Compound; Space group; System; Functional; Remark; Result; experiment
W2Mo2SSe7; Pm; -; GFN1-xTB (tight binding); doubtful: it relaxed to a cell whose proportions differ from the given one's by over 8%; "computed largest E_g near the Fermi energy 1.269 eV; computed energy gap between occupied and unoccupied states 1.269 eV"; -
WCrS2Se2; P3m1, trigonal; Sb dopant on a S site (SbS) (next to 3 Cr), (0001)-oriented, in-plane biaxial strain of -2%, 1 of 8 sites doped; GGA-PBE; doubtful: the moment doesn't fit the electron count, so bands are partly filled on this k-mesh; "net spin magnetisation per cell 0.714 μB; largest atomic spin magnetic moment 0.464 μB"; -
ordered AlP0.25As0.75; Cm, monoclinic; (010)-oriented surface, 4.0-Å-thick slab; GGA-PBEsol; -; electron affinity (EA) 3.80 eV; -
Mg3PAs; Pm, monoclinic; Al dopant on a Mg site (AlMg) (site 2 of 3), 1/18 substitution; PET-MAD-S 1.6 (machine-learned potential); -; substitution energy E_sub 0.13 eV; -
TiMoS4; P-6m2, hexagonal; -; LDA; doubtful; electronic DOS in a window of about ±0.4 eV centered on the Fermi energy 0.233 states/eV per atom; -
ordered In0.5Ga0.5P0.5Sb0.5; P3m1, trigonal; (11-20)-oriented surface, 6.4-Å-thick slab; r²SCAN; -; ionization potential (IP) 5.10 eV; -
ordered In0.25Ga0.25Al0.5N; Pm, monoclinic; -; PBE0; -; computed VBM–CBM gap 3.44 eV; -
CaBe2As2; P-3m1, trigonal; -; PET-OMat-S+D3(BJ) (machine-learned potential); -; ΔH_f -0.61 eV/atom; -
Ba4Hf2ZrPbO12; I4/mmm, tetragonal; -; r²SCAN; -; mean atomic volume 14.9 Å^3/atom; -
cubic rubidium cadmium fluoride; -; Ba dopant on a Rb site (BaRb), 1/8 substitution; LDA; -; "computed largest E_g near the Fermi energy 2.783 eV; computed energy gap between occupied and unoccupied states 0.000 eV"; -
ordered Ga0.2Al0.8P0.6As0.4; Imm2, orthorhombic; (100)-oriented surface, 7.9-Å-thick slab; HSE06@PBE; -; ionization potential (IP) 5.96 eV; -
MgInAlO4; R3m, rhombohedral; (11-20)-oriented surface, 4.9-Å-thick slab; GGA-PBE; -; ionization potential (IP) 5.49 eV; -
Cd5S4Se; R3m; (11-20) surface, 8.3 Å film; r²SCAN; -; ionization potential (IP) 6.20 eV; -
Ga3Te2Se; C2/m, monoclinic; 2D form, 1-layer; MS2; -; ionization potential (IP) 5.32 eV; -
ε-iron monosilicide; P2_13, cubic; (001)-oriented surface, 4.4-Å-thick slab; optB88-vdW; -; largest atomic spin magnetic moment 2.083 μB; -
Bi5SbSeTe8; P1, triclinic; -; PBE+D3; -; "computed energy gap between occupied and unoccupied states 0.168 eV; computed largest E_g near the Fermi energy 0.231 eV"; -
barium yttrium tantalate; Fm-3m, cubic; W dopant on a Ta site (WTa), 1/4 substitution; GGA-PBE; -; "lattice parameter along the a axis 8.514 angstrom; mean dopant–neighbour distance over the 6 closest atoms 1.985 angstrom; atomic volume change ΔΩ/Ω_0 -0.457 %"; -
calcium zirconate; P3m1, trigonal; (11-20)-oriented surface, 3.5-Å-thick slab; HSE06@PBE; -; ionization potential (IP) 6.68 eV; -
W2MoSi6; C222, orthorhombic; neutral Si-on-W antisite defect (SiW), 36 atoms per supercell, pure elements as reference; GGA-PBEsol; -; E_f 4.27 eV; -
lithium hexafluorohafnate; P-31m, trigonal; (11-20)-oriented surface, 7.5-Å-thick slab; GGA-PBE; -; E_surf 0.85 J/m2; -
Zr2Ni; I4/mcm; -; r²SCAN; -; mean atomic volume 18.3 Å^3/atom; volume 18.32 Å³/atom (diffraction)
InGaN2; R3m; neutral Ga vacancy, 28-atom cell; LDA; doubtful: the moment doesn't fit the electron count, so bands are partly filled on this k-mesh; "computed largest E_g near the Fermi energy 0.321 eV; computed energy gap between occupied and unoccupied states 0.000 eV"; In0.5Ga0.5N (alloy, wurtzite, P63mc): band gap 1.75 eV (film, 295 K, optical absorption)
Li2NbOsO6; R-3; -; GGA-PBEsol; doubtful: the cell and its end members may not have kept one structure; E_mix (ref. LiOsO3 and LiNbO3, both R-3c) 36.77 meV/atom; -
NaLi2H3; P-3m1, trigonal; -; HSE; -; "computed largest E_g near the Fermi energy 4.885 eV; computed energy gap between occupied and unoccupied states 4.885 eV"; -
GeSb2Te4; R3m; -; vdW-DF2; -; mean atomic volume 37.8 Å^3/atom; -
Al3N2P; P3m1; -; AM05; -; "electronic DOS in a window of about ±0.4 eV centered on the Fermi energy 0.129 states/eV per atom; Voigt–Reuss–Hill shear modulus 58.32 GPa; aggregate Young's modulus Y (VRH) 151.2 GPa; elastic stiffness c11 197.6 GPa; elastic stiffness c12 57.01 GPa; elastic stiffness c13 82.96 GPa"; -
ScInO3; R32, rhombohedral; neutral In-site vacancy (VIn), 40 atoms per supercell, pure elements as reference; r²SCAN+rVV10; -; E_f 9.19 eV; -
SiPb; P6_3mc, hexagonal; -; GGA-PBE; -; mean atomic volume 30.9 Å^3/atom; -
InTe; Fm-3m; (001) surface, 9.4 Å film; SevenNet-0 (machine-learned potential); -; E_surf 0.10 J/m2; -
beta-BaZn2As2; I4/mmm; (101) surface, 3.9 Å film; GGA-PBEsol; -; E_surf 0.63 J/m2; -
PbTi3; P6_3/mmc, hexagonal; -; GGA-PBE; -; electronic DOS in a window of about ±0.2 eV centered on the Fermi energy 1.067 states/eV per atom; -
CsGeBrI2; Pmm2, orthorhombic; Se dopant on an I site (SeI) (site 1 of 3), with 12.5% selenium; GGA-PBEsol; -; "lattice parameter along the a axis 5.566 angstrom; cell parameter along the b axis 8.069 angstrom; unit cell dimension c 8.293 angstrom; mean dopant–neighbour distance over the 2 closest atoms 2.518 angstrom; atomic volume change ΔΩ/Ω_0 -3.124 %"; -